Calculated properties

Au<sub>3</sub>Co<sub>2</sub>Ti<sub>3</sub> [P-62m, no. 189] (external pressure of 4 GPa) was studied in DFT (r2SCAN), where its a-axis length equals 6.794 Å, its length of lattice vector c equals 2.924 Å, its mass density equals 12.11 g/cm^3, its average nearest-neighbor distance equals 2.561 Å, its minimum first-shell distance around Co equals 2.507 Å and its largest Co–ligand distance in the first coordination shell equals 2.924 Å.
Within r2SCAN+D3(BJ), C<sub>20</sub>H<sub>20</sub>F<sub>6</sub>O<sub>4</sub>PS<sub>12</sub> [P-1, no. 2] (uniaxially strained by +0.75% along [010]) is found to have an a-axis length of 5.698 Å, a b lattice parameter of 8.957 Å, a length of lattice vector c of 15.84 Å, a mass density of 1.918 g/cm^3, an average nearest-neighbor distance of 1.326 Å and a minimum first-shell distance around H of 1.085 Å. In the lab, C20H20F6O4PS12 (P-1) shows a = 5.781, b = 9.22, c = 15.784 Å (single crystal, 293 K, single-crystal X-ray diffraction, on the paper's own axes).
Pb3CdS2Se2 [R3m] (-0.75% biaxial strain in the (11-20) plane) was studied in hybrid DFT (HSE06), where its a-axis length equals 4.185 Å, its length of lattice vector c equals 40.87 Å, its mass density equals 7.624 g/cm^3, its average nearest-neighbor distance equals 2.905 Å, its minimum first-shell distance around Pb equals 2.939 Å and its largest Pb–ligand distance in the first coordination shell equals 3.052 Å.
NiFeCu<sub>2</sub>Zr<sub>8</sub> [P422, no. 89] was studied in DFT (r2SCAN), where its a-axis length equals 6.502 Å, its length of lattice vector c equals 5.294 Å, its mass density equals 7.206 g/cm^3, its average nearest-neighbor distance equals 2.710 Å, its minimum first-shell distance around Zr equals 2.741 Å and its largest Zr–ligand distance in the first coordination shell equals 3.472 Å.
Within r2SCAN+rVV10, PbS<sub>3</sub> [P2<sub>1</sub>/m, no. 11] (external pressure of 3 GPa) is found to have an a-axis length of 5.419 Å, a b lattice parameter of 4.037 Å, a length of lattice vector c of 8.688 Å, a mass density of 5.529 g/cm^3, an average nearest-neighbor distance of 2.286 Å and a minimum first-shell distance around S of 1.891 Å.
MnTaSe<sub>5</sub> [P2<sub>1</sub>/m, no. 11] (uniaxially strained by +0.75% along [010]) was studied in rVV10 (remark: not the ground state), where its a-axis length equals 9.230 Å, its b lattice parameter equals 3.603 Å, its length of lattice vector c equals 10.53 Å, its mass density equals 6.623 g/cm^3, its average nearest-neighbor distance equals 2.550 Å and its minimum first-shell distance around Se equals 2.490 Å.
Within hybrid DFT (HSE06), MgZn4STe4 [I-4m2] (+4.5% uniaxial strain along [110]) is found to have an a-axis length of 4.349 Å, a length of lattice vector c of 29.86 Å, a mass density of 4.878 g/cm^3, an average nearest-neighbor distance of 2.612 Å, a minimum first-shell distance around Zn of 2.467 Å and a largest Zn–ligand distance in the first coordination shell of 2.664 Å.
Within DFT (r2SCAN), In<sub>2</sub>Y<sub>4</sub>O [P2<sub>1</sub>/m, no. 11] is found to have an a-axis length of 6.362 Å, a b lattice parameter of 6.859 Å, a length of lattice vector c of 9.061 Å, a mass density of 5.393 g/cm^3, an average nearest-neighbor distance of 2.474 Å and a conventional-cell β of 110.5 deg.